With r²SCAN, we obtain for rhombohedral GeSb2Se4 (space group R-3m, rhombohedral) an ε_inf of 20.94, a frequency of the lowest Γ-point optical mode of -31 1/cm, a frequency of the highest optical mode at the Γ point (LO–TO splitting included) of 208 1/cm, an average transverse effective charge of germanium of 4.99 e and a largest principal refractive index of 5.09.
With r²SCAN, we obtain for monoclinic Ta3O6N (space group Cc, monoclinic) an ε_inf of 5.94, a frequency of the lowest Γ-point optical mode of 62 1/cm and a frequency of the highest optical mode at the Γ point (LO–TO splitting included) of 976 1/cm.
Calculations on monoclinic TiMgHo2O6 (space group P21, monoclinic) with r²SCAN yield an ε_inf of 4.64, a frequency of the lowest Γ-point optical mode of 84 1/cm, a frequency of the highest optical mode at the Γ point (LO–TO splitting included) of 747 1/cm and an average frequency of the IR-active modes of 141 1/cm.
With r²SCAN, we obtain for orthorhombic InPbLiSe3 (space group Cmcm, orthorhombic) an ε_inf of 10.96.
Calculations on LiI (space group P63mc) with r²SCAN yield an ε_inf of 3.02, a frequency of the lowest Γ-point optical mode of 32 1/cm, a frequency of the highest optical mode at the Γ point (LO–TO splitting included) of 329 1/cm and an average frequency of the IR-active modes of 257 1/cm. In experiments on LiI (phase not stated), the electronic permittivity is 3.8 (4 K).
Calculations on tetragonal PaSbO4 (space group I41/amd, tetragonal) with r²SCAN yield an ε_inf of 7.30, a frequency of the lowest Γ-point optical mode of -86 1/cm and a frequency of the highest optical mode at the Γ point (LO–TO splitting included) of 642 1/cm.
With r²SCAN, we obtain for tetragonal CdPbGeS4 (space group I-4, tetragonal) an ε_inf of 7.37.
Calculations on KF3 (space group R-3m) with r²SCAN yield an ε_inf of 2.56.
Calculations on defect chalcopyrite CdGa2Se4 (space group I-4) with r²SCAN yield an ε_inf of 6.64. Experimentally, it has an electronic permittivity of 6.7 (in the basal plane).
With r²SCAN, we obtain for Nb2O5 (space group P1) an ε_inf of 4.60, a minimum optical vibrational frequency of 50 1/cm, a frequency of the highest optical mode at the Γ point (LO–TO splitting included) of 1013 1/cm, a largest principal refractive index of 2.19 and a largest principal component of the Born dynamical charge on niobium of 9.98 e.
With HSE, we obtain for trigonal Ba3P6O6N8 (space group P-3, trigonal) an ε_inf of 3.44, a frequency of the lowest Γ-point optical mode of 59 1/cm and a frequency of the highest optical mode at the Γ point (LO–TO splitting included) of 1288 1/cm.
With r²SCAN, we obtain for NaAlBrCl3 (space group Cm) an ε_inf of 2.59.
With r²SCAN, we obtain for M'-type lutetium tantalate an ε_inf of 4.40, a frequency of the lowest Γ-point optical mode of 93 1/cm, a frequency of the highest optical mode at the Γ point (LO–TO splitting included) of 830 1/cm and an average frequency of the IR-active modes of 170 1/cm. Measurements on it find an electronic permittivity of 4.18 (M'-type fergusonite, P2/a, ceramic, 300 K, infrared reflectivity fit).
With r²SCAN, we obtain for Tl3HgBr5 (space group P4/mmm) an ε_inf of 5.62.
With r²SCAN, we obtain for rhombohedral NbLiS2 (space group R3m, rhombohedral) an ε_inf of 11.53, a frequency of the lowest Γ-point optical mode of 47 1/cm and a frequency of the highest optical mode at the Γ point (LO–TO splitting included) of 446 1/cm.
Calculations on cubic strontium fluoride (space group Fm-3m, cubic) with r²SCAN yield an ε_inf of 2.16, a frequency of the lowest Γ-point optical mode of 221 1/cm, a frequency of the highest optical mode at the Γ point (LO–TO splitting included) of 388 1/cm and an average frequency of the IR-active modes of 221 1/cm. As measured, it has an electronic permittivity of 2.07 (on a single crystal).